DFT results

Calculations on a two-dimensional crystal of stannous oxide (SnO) (+4.8% uniaxial strain along the shortest lattice vector) with r²SCAN yield a theoretical energy gap of 3.28 eV.
With HSE06@PBE, we obtain for Ga₂AlN₃ (P3m1, #156) ((0001) biaxial strain, ε = -1.5%) a theoretical energy gap of 3.76 eV. In experiments on Ga2AlN3 (alloy, P63mc), the band gap is 4.09 eV (film, photoluminescence peak).